Calculated properties

lanthanum monoxide in I-43m, #217
functional: DFT-PBEsol
V/N: 25.3 A^3/atom

Cu2Co4Nb5Ta in I4/mmm, #139
functional: DFT-r2SCAN
V/N: 14.2 A^3/atom

Sn2Cu2Pd3Ni in Pmmm, #47
functional: DFT-HSE06
V/N: 14.9 A^3/atom

Zn2YO6 in P-31m, #162
functional: SevenNet-l3i5 (machine-learned potential)
remark: doubtful: it relaxed to a cell whose proportions differ from the given one's by over 8%
V/N: 12.4 A^3/atom

Lu4SiCCl4 in P2/m, #10
functional: rev-vdW-DF2
V/N: 22.1 A^3/atom

ZrLiCsF6 in P312, #149
functional: PET-MAD-S 1.6 (machine-learned potential)
V/N: 18.5 A^3/atom

ZrAu2K2S4 in C222, #21
functional: PET-OMat-S (machine-learned potential)
V/N: 26.5 A^3/atom

YScCSe in P63mc
functional: DFT-r2SCAN
V/N: 18.3 A^3/atom

GdAgSi in P-62m
functional: DFT-r2SCAN
V/N: 20.4 A^3/atom

Ag5Al in C2/m
functional: MACE-MPA-0 (machine-learned potential)
V/N: 17.5 A^3/atom

lanthanum indate in P63/mmc, #194
functional: DFT-HSE06
V/N: 15.6 A^3/atom
measured: LaInO3 (Pnma): volume 13.97 Å³/atom (295 K, diffraction)

Co6Si3Ge in Cm
functional: DFT-r2SCAN
V/N: 11.6 A^3/atom